Simulation summary

PBE+D3(BJ) run on In2B4N3P3 (Amm2), at 8 GPa finished: theoretical bandgap energy = 0.00 eV
DFT (PBEsol) run on trigonal PbGe2C3 (P3m1) finished: average electron effective mass = 0.12 m0
DFT (PBE) run on Sc2O3 (C2/m) finished: atomic volume = 13.2 Å^3/atom [experimental value: Sc2O3 (Ia-3): volume = 11.89 Å³/atom (296 K, diffraction)]
DFT (PBE) run on NaZnHCl2 (Pmmm), at 15 GPa finished: atomic volume = 14.0 Å^3/atom